Simulation summary

Task: estimate the DD-r²SCANH result for tetragonal Cu2AlBS4 in I-4.
Answer: calculated band gap 3.17 eV

Task: estimate the HISS result for Ti2Ni in I4/mmm (-1.2% biaxial strain in the (001) plane).
Answer: volume 14.2 Å³/atom
In experiments on unstrained Ti2Ni (Fd-3m), the volume is 14.94 Å³/atom (diffraction).

Q: What does DD-r²SCANH give for LN-type ZnSnO3 (+2.25% uniaxial strain along [0001])?
A: The calculated band gap is 3.99 eV.
In experiments on unstrained ZnSnO3 (R3c), the band gap is 3.4 eV.

Task: estimate the vdW-DF3-opt2 result for Nb2Ni in I4/mcm (+0.8% biaxial strain in the (100) plane).
Answer: density of states within about 0.2 eV of the Fermi level 1.229 states/eV per atom

Task: estimate the LDA+SOC result for hexagonal YPd2In in P63/mmc (at 9 GPa).
Answer: density of states within about 0.2 eV of the Fermi level 0.562 states/eV per atom

Q: What does HSE06 hybrid DFT give for monoclinic Cd5ZnSeS3Te2 in Cm (-1% biaxial strain in the (010) plane)?
A: The lattice constant a is 15.71 Å, the lattice constant b is 4.348 Å, the lattice constant c is 10.14 Å, the density is 5.257 g/cm³, the mean distance to the nearest neighbour is 2.539 Å and the shortest distance from Cd to its first shell of neighbours is 2.531 Å.

Task: estimate the OFR2 result for hexagonal BaAgGe in P-6m2.
Answer: energy of formation -0.43 eV/atom

Q: What does MACE-MPA-0 (machine-learned potential) give for normal spinel CuGa2O4?
A: The highest zone-centre vibration of the computed cell is 577.0 cm⁻¹.

Task: estimate the r2SCAN meta-GGA result for tetragonal CdZn4O5 in I-4m2.
Answer: elastic constant C33 167.2 GPa, elastic constant C44 45.84 GPa, Poisson's ratio (Hill average) 0.393, longitudinal speed of sound in a polycrystal 5.540 km/s, transverse speed of sound in a polycrystal 2.329 km/s and elastic Debye temperature 337.1 K

Q: What does DFT-LDA give for LaBrI2 in Cmcm?
A: The calculated smallest direct gap is 2.353 eV.

Task: estimate the r2SCAN meta-GGA result for orthorhombic NaLi2F3 in Immm.
Answer: mean electron mass 0.68 m_e

Q: What does DFT (PBEsol) give for cubic Al4Sb3As in Pm-3m?
A: The energy of formation is 0.01 eV/atom.

Task: estimate the HSEsol result for Ni2In-type MnCoGe.
Answer: net moment 1.54 μB/atom
Experiment gives it a saturation moment per atom of 0.92 μB (Ni2In type, approximate).

Task: estimate the r2SCAN meta-GGA result for LiTaOsSn in F-43m.
Answer: mean lattice thermal conductivity at 300 K 20.16 W/(m K) and mean lattice thermal conductivity at 300 K with a single isotope of each element 21.07 W/(m K)

Task: estimate the PET-MAD-S 1.6 (machine-learned potential) result for orthorhombic KLiI2 in Cmcm.
Answer: volume 37.4 Å³/atom

Q: What does MN15-L give for rhombohedral PdNiF6 in R-3?
A: The largest spin moment on one atom is 1.836 μB.

Q: What does r2SCAN meta-GGA give for TiRu2P2 in I4/mmm (on the lattice of ScRu2P2)?
A: The resistivity times mean free path, ρλ (along c) is 9.712 10⁻¹⁶ Ω m².

Q: What does DFT-LDA give for Pt2SSe3 in Cm (at 4 GPa)?
A: The density of states within about 0.2 eV of the Fermi level is 0.232 states/eV per atom.

Q: What does mBEEF give for tetragonal Sc2AsSe in P4/mmm?
A: The density of states within about 0.2 eV of the Fermi level is 0.405 states/eV per atom and the mean Fermi velocity is 6.135 10⁵ m/s.

Task: estimate the DFT (PBEsol) result for trigonal Lu3C2 in P-3m1 (on the lattice of Y3C2) (remark: doubtful: two programs disagree under PBEsol).
Answer: resistivity times mean free path, ρλ (along c) 432.3 10⁻¹⁶ Ω m²

Q: What does DFT (PBEsol) give for KNaSiF6 in P312?
A: The energy of formation is -3.15 eV/atom.

Q: What does HSE06 hybrid DFT give for LaZnAl in Imm2 (+1% biaxial strain in the (001) plane)?
A: The volume is 23.6 Å³/atom.

Task: estimate the r²SCAN0+SOC result for AgInAt4 in I-4 (+0.8% biaxial strain in the (001) plane).
Answer: calculated smallest direct gap 2.106 eV

Task: estimate the QSGW result for chalcopyrite LiInS2 in I-42d.
Answer: calculated smallest direct gap 4.212 eV
When LiInS2 (Pna21) is measured, the band gap is 3.56 eV (298 K).

Q: What does r²SCAN+D3(BJ)-ATM give for NbTi3CN3 in P3m1?
A: The net moment is 0.29 μB/atom.

Task: estimate the DFT (PBEsol) result for orthorhombic Rb2TlAsO4 in Imm2.
Answer: calculated smallest direct gap 3.461 eV

Task: estimate the GFN1-xTB (tight binding) result for B3N2As in I-4m2 (-1.2% uniaxial strain along [001]).
Answer: energy relative to the unstrained cell 1.598 meV/atom and uniaxial stress, positive in tension -5.157 GPa

Task: estimate the AM05 result for trigonal MgO in P3m1.
Answer: calculated band gap 3.29 eV
When MgO (Fm-3m) is measured, the band gap is 7.6 eV.

Task: estimate the DFT (PBEsol) result for half-Heusler LiInGe in F-43m.
Answer: bulk modulus 48 GPa

Task: estimate the Stillinger-Weber (force field) result for trigonal Zn3S2Se in P3m1 (+3% biaxial strain in the (0001) plane).
Answer: energy relative to the unstrained cell 15.34 meV/atom and mean in-plane stress, positive in tension 3.930 GPa

Q: What does PET-OMat-S (machine-learned potential) give for Ba3BrCl5 in Amm2?
A: The energy of formation is -2.65 eV/atom.

Q: What does MS1 give for tetragonal Zn2RhCu in P4mm?
A: The energy of formation is -0.14 eV/atom.